PbCrO4 (Pnma): theory against experiment

Volume: calculated: DFT-PBEsol 15.09 Å³/atom; r²SCAN+rVV10 13.97 Å³/atom; SevenNet-0 (machine-learned potential) 16.25 Å³/atom; DFT-r2SCAN 14.69 Å³/atom; PBEsol+U 15.04 Å³/atom | expt.: 14.40 Å³/atom (diffraction)
Density: calculated: r²SCAN+rVV10 6.4 g/cm³; DFT-r2SCAN 6.09 g/cm³; DFT-PBEsol 5.928 g/cm³ | expt.: 6.21 g/cm³ (orthorhombic)